First-principles data

cubic perovskite O<sub>3</sub>SnSr by optB88-vdW → atomic volume 14.0 Å3/atom; vs expt.: O3SnSr (Pnma): volume 13.13 Å³/atom (diffraction)
Heusler MnCo2Si (space group Fm-3m) by PBEsol → atomic volume 10.7 Å3/atom; vs expt.: volume 11.09 Å³/atom (diffraction)
C<sub>2</sub>TaTi (space group P4/mmm) by MACE-MPA-0 (machine-learned potential) → atomic volume 10.7 Å3/atom
CuBi (space group Fm-3m) by MACE-MPA-0 (machine-learned potential) → atomic volume 22.5 Å3/atom
La4AgHgCu2Sb8 (space group I-42m), -2% uniaxial strain along [001] by PBE → atomic volume 26.1 Å3/atom
C<sub>6</sub>Si<sub>5</sub>Sn (space group P3m1), uniaxial strain ∥ [0001]: -4.5% by r²SCAN+D3(BJ)-ATM → atomic volume 10.8 Å3/atom
Al<sub>2</sub>As<sub>3</sub>Ga<sub>2</sub>Sb (space group R3m), +1.5% (11-20) biaxial strain by PBEsol → atomic volume 24.8 Å3/atom
AlBN<sub>2</sub> (space group P-4m2), +1% (100) biaxial strain by r²SCAN → atomic volume 8.2 Å3/atom